DFT results

MgZn2BeTe4 (Pmn21), carriers: holes by HSE06 => HSE06 hole effective mass along the lightest direction 0.39 mₑ, largest eigenvalue of the HSE06 hole effective mass tensor 1.01 mₑ, assured hole density-of-states effective mass (HSE06) 0.51 mₑ, hole Fermi surface complexity factor (HSE06) 0.9, assured valence-band Fermi surface complexity factor N_v*K* from HSE06 0.9, smallest HSE06-calculated vertical energy distance from the hole band to the next band near the VB edge 0.04 eV
Na2CdGeO4 (Pc) by r2SCAN => r2SCAN-calculated ε_inf 2.99
Li11RbS16Sb3Ta (P-1) by r2SCAN+rVV10 => density 2.75 g/cm³, energy relative to the most stable decomposition products 29 meV per atom, cohesive energy E_c 3.71 eV per atom
NOSc2 (P6_3/mmc) by r2SCAN => mean atomic volume 11 Å3/atom
Ga4Sb3As (C2) by r2SCAN+rVV10 => enthalpy of formation -0.2 eV per atom
arsenolite (arsenious oxide) (Fd-3m) by r2SCAN+rVV10 => mean atomic volume 16 Å3/atom [expt.: volume = 16.98 Å³/atom (diffraction)]
wurtzite BAs (P63mc) by r2SCAN => band gap temperature coefficient near 300 K at fixed lattice (r2SCAN phonons) -0.197 meV/K
SbTe2Zn3(100) slab (Cmc2_1) by r2SCAN => surface energy 0.3 J/m²
MoNb2O8 (P1) by HSE06 => calculated bandgap 3.5 eV
GaLiN2Sr (P-1) by r2SCAN => r2SCAN-calculated ε_inf 5.65
C3Hg2Sc4(0001) slab (P-3m1) by r2SCAN => work function 3.5 eV
Al5Er6NiO18 (P-1) by r2SCAN (remark: 4f moments left out; the magnetic order is undecided) => largest local moment 0.86 μ_B, volume magnetization μ_0M 0.04 T, energetic preference for ferromagnetism over the lowest-lying alternative ordering 0.0 meV per magnetic atom
F5NiY (C2/c) by r2SCAN+U => magnetization M 0.0 μ_B/atom
CrO3Rh (R32) by HSE06 => calculated smallest valence-to-conduction band separation at the same k-point 3.13 eV, density 6.72 g/cm³, energy relative to the most stable decomposition products 18 meV per atom
Cd15HfSiTe31Zn16(100) slab (Cm) by r2SCAN => surface energy 0.3 J/m²
MgInPTe (Pmn21) by HSE06 => calculated bandgap 1.9 eV
luzonite-type Ga3InP4 (P-43m) by r2SCANh => enthalpy of formation -0.5 eV per atom
Cs2Se4ZnZr (Fddd) by r2SCAN+rVV10 => magnetization M 0.0 μ_B/atom
AsC3Nb2Zr2 (R-3m) by r2SCAN => incompressibility 226 GPa
Bi15F32O8Tl (P1) by r2SCAN+rVV10 => density 8.89 g/cm³, energy relative to the most stable decomposition products 19 meV per atom, cohesive energy E_c 3.99 eV per atom
H6Na8O8 (P-1) by r2SCAN+rVV10 => incompressibility 37 GPa
As3Ge2LiO12(10-14) slab (R-3c) by band alignment in G0W0 (on r2SCAN's bands) => G0W0 ionization potential 9.71 eV, G0W0 electron affinity of the most stable surface 4.19 eV
Ge2Li12S5 (R-3m) by r2SCANh => calculated smallest valence-to-conduction band separation at the same k-point 1.80 eV, calculated E_g (with SOC) 1.57 eV, density 2.14 g/cm³, energy relative to the most stable decomposition products 20 meV per atom
silver metaborate (Cc) by the study of doping limits (r2SCAN, against HSE06's band edges) => n-type doping limit (E_CBM − E_F) 1.30 eV, p-type Fermi-level pinning energy above the valence-band maximum -0.37 eV
As2CsCu4 (R-3m) by r2SCAN+rVV10 => magnetization M 0.0 μ_B/atom
CsN21O6Ti24 (P-31m) by r2SCAN => calculated bandgap 0.0 eV
CaCl4Mg (I4_1/a) by r2SCAN+rVV10 => density 2.41 g/cm³, energy relative to the most stable decomposition products 45 meV per atom, cohesive energy E_c 4.02 eV per atom
Cs2TeSe3 (P213) by r2SCAN+rVV10 => mean atomic volume 35 Å3/atom
bronze-phase titanium(IV) oxide(001) slab, on: cation by r2SCAN+U => H2O adsorption energy at a metal or metalloid cation site -0.57 eV, NH3 adsorption energy at a metal or metalloid cation site -0.73 eV, cation-site adsorption energy of H2O relative to that of NH3 0.16 eV
NiTe3 (C2/m), (100) surface, no spin by r2SCAN+rVV10 => work function 4.8 eV
BiPb2Sr (Cmcm), neutral Bi vacancy defect (VBi) by r2SCAN+rVV10 => vacancy-induced change in total magnetic moment 0.00 μ_B
AlO2Tl (R-3m) by r2SCAN => incompressibility 138 GPa